Compound & Space group & expt. & Theory & Volume per atom [A^3/atom] \\
\hline
monoclinic BiGaO3 & Cm & - & r²SCAN & 13 \\
RbKPdI6 & F-43m & - & HSEsol & 38 \\
rhombohedral Ti2Ni9Ge & R-3m & - & r²SCAN & 11 \\
MnIF7 & P4/nmm & - & r²SCAN & 14 \\
tetragonal Sr2FeRuO6 & I4/m & - & r²SCAN & 12 \\
VH2 & P63/mmc & VH2 (Fm-3m): volume = 6.49 Å³/atom (diffraction) & r²SCAN & 6 \\
LuPt2BeSi & P4/nmm & - & r²SCAN & 16 \\
MnV2O6 & I4/mmm & MnV2O6 (C2/m): volume = 11.39 Å³/atom (diffraction) & PBE+U & 30 \\
CsNaCdTe2 & P3m1 & - & HSEsol & 37 \\
monoclinic SrBe(OH)4 & P21 & SrBe(OH)4 (I41/acd): volume = 9.79 Å³/atom (293 K, diffraction) & r2SCAN+rVV10 & 9 \\
triclinic Si7O5(BO3)6 & P1 & - & r²SCAN & 16 \\
cubic ordered Cs0.25K0.75F & I4132 & - & HSE06 & 22 \\